Simulation summary

Crystal; Space group; Functional; Result; measured
triclinic GaAlBeTe3Se; P1; DFT-HSE06; "density ρ 4.946 g cm⁻³; mean NN distance 2.404 Å; a 5.744 Å; b 5.752 Å; unit cell dimension c 7.014 Å; mean nearest-neighbour (NN) distance of aluminum for a coordination number of 4 2.569 Å"; -
CrAu4; C2/m; DFT-r2SCAN; "density of electronic states g(E) within roughly 0.4 eV on either side of the Fermi level 0.366 states/eV per atom; maximum local spin moment 3.911 μB"; CrAu4 (Au4X structure, I4/m): ordered moment = 3.2 μB (for Cr, literature magnetic measurement)